vdW-DF-C09 predicts that Ga4TeSeS2 [Cm] (+1% biaxial strain in the (100) plane) has an energy relative to the unstrained cell of 1.617 meV/atom and a mean in-plane stress, positive in tension of 1.018 GPa.

hybrid DFT (HSE06) predicts that InGa3N3Sb [P3m1] has a volume of 16.5 Å³/atom.

hybrid DFT (HSE06) gives Sc3TaO [Pm-3m] a volume of 17.4 Å³/atom.

DFT (PBEsol) gives Zr4NiPd [I422] an elastic constant C33 of 189.6 GPa, an elastic constant C44 of 22.65 GPa, a Poisson's ratio (Hill average) of 0.422, a longitudinal speed of sound in a polycrystal of 4.543 km/s, a transverse speed of sound in a polycrystal of 1.673 km/s and an elastic Debye temperature of 213.2 K.

DFT (PBEsol) predicts that Ta2W7 [P-3m1] has a volume of 16.0 Å³/atom.

optPBE-vdW gives MgScPtZn [F-43m] a volume of 17.4 Å³/atom.

vdW-DF3-opt2 predicts that CsSrInCl6 [P312] has a volume of 35.4 Å³/atom.

DFT (PBEsol) gives BaPbF6 [R-3] a volume of 15.0 Å³/atom. Experimentally, BaPbF6 (R-3m) has a volume of 15.08 Å³/atom (diffraction).

PET-MAD-S 1.6 (machine-learned potential) predicts that Cr2Co [Fd-3m] (-1.5% biaxial strain in the (111) plane, other dimensions held) has an energy relative to the unstrained cell of 9.288 meV/atom and a mean in-plane stress, positive in tension of -9.218 GPa.

MACE-MPA-0 (machine-learned potential) predicts that In5P2AsSb2 [R3m] has a formation energy of -0.15 eV/atom.

LAK gives Sc3RuGa3Ge2 [P-62m] a volume of 17.9 Å³/atom.

optB88-vdW predicts that PdSe2 [P2_1/c] (-1% biaxial strain in the (001) plane) (remark: without LO-TO splitting) has a highest zone-center phonon frequency of 235 cm-1. When unstrained PdSe2 (orthorhombic puckered pentagonal layered, Pbca) is measured, the highest zone-centre phonon is 271.5 cm⁻¹ (300 K, Raman).

DFT (r2SCAN) gives BeZn3Se4 [R3m] a volume of 21.4 Å³/atom.

DFT (PBEsol) gives Zn2As2O7 [C2/m] (at 15 GPa) a lowest optical phonon at the zone centre (negative if imaginary) of -136.1 cm⁻¹.

r²SCAN+rVV10 predicts that MoCl6 [R-3] (at 8 GPa) (remark: without LO-TO splitting) has a highest zone-center phonon frequency of 425 cm-1.

DFT (r2SCAN) predicts that PtAg3 [Pm-3m] (at 2 GPa) has a volume of 16.4 Å³/atom.

r²SCAN+SOC predicts that NbPt2 [Cmcm] has a formation energy of -0.72 eV/atom.

hybrid DFT (HSE06) gives CaMgF4 [I4_1/a] (remark: doubtful: it includes the strain energy of another functional's geometry) a formation energy of -3.84 eV/atom.

DFT (r2SCAN) predicts that BeCu2SiTe4 [I-4] has a mean electron effective mass of 0.24 m_e.

DFT (PBEsol) gives NaRb2TeF [P4/mmm] a density of 3.855 g/cm³, a mean distance to the nearest neighbour of 2.821 Å, a lattice constant a of 5.412 Å, a lattice constant c of 5.008 Å and a mean distance from the Na site to its 2 nearest neighbours of 2.504 Å.

PET-OMAD-S (machine-learned potential) predicts that Al2GeSe [I-42d] (remark: without LO-TO splitting) has a highest zone-center phonon frequency of 389 cm-1.

DFT (LDA) predicts that CsScS2O8 [P-3m1] has a formation energy of -2.44 eV/atom. As measured, CsScS2O8 (trigonal, anhydrous alum type, P321) has a formation enthalpy of -619.4 kcal/mol (298 K, solution calorimetry).

SevenNet-l3i5 (machine-learned potential) gives SrHfP2O8 [P-3] (remark: without LO-TO splitting) a highest zone-center phonon frequency of 1146 cm-1.

r²SCAN+rVV10 gives PdNi5 [Cmmm] a net magnetic moment of 0.69 μB/atom.

SevenNet-0 (machine-learned potential) gives NiSi2 [Fm-3m] a volume of 13.4 Å³/atom. In the lab, it shows a volume of 13.17 Å³/atom (diffraction).

hybrid DFT (HSE06) predicts that GaAl4N2P3 [I-4m2] has a calculated smallest direct gap of 0.626 eV.

DFT (PBEsol) predicts that CsLaTe2 [P6_3/mmc] (remark: without LO-TO splitting) has a highest zone-center phonon frequency of 153 cm-1.

PET-MAD-S 1.6 (machine-learned potential) gives Ti3VCN3 [P4mm] a bulk modulus of 256 GPa.

PET-OMat-S (machine-learned potential) gives Ca3MgCuAg [I4/mmm] a volume of 26.5 Å³/atom.

DFT (r2SCAN) predicts that Zr3AgZn2 [P4/mmm] (remark: doubtful: it relaxed to a cell whose proportions differ from the given one's by over 8%) has a formation energy of -0.21 eV/atom.

Stillinger-Weber (force field) gives ZnS [P63mc] (+3% biaxial strain in the (0001) plane) an energy relative to the unstrained cell of 10.61 meV/atom and a mean in-plane stress, positive in tension of 3.071 GPa.

DFT (r2SCAN) predicts that Sc6AlSnC2 [Fm-3m] has a density of 3.957 g/cm³, a mean distance to the nearest neighbour of 2.446 Å, a lattice constant a of 9.035 Å, a mean distance from Al to its 12 nearest neighbours of 3.195 Å and a mean distance from Sn to its 12 nearest neighbours of 3.195 Å.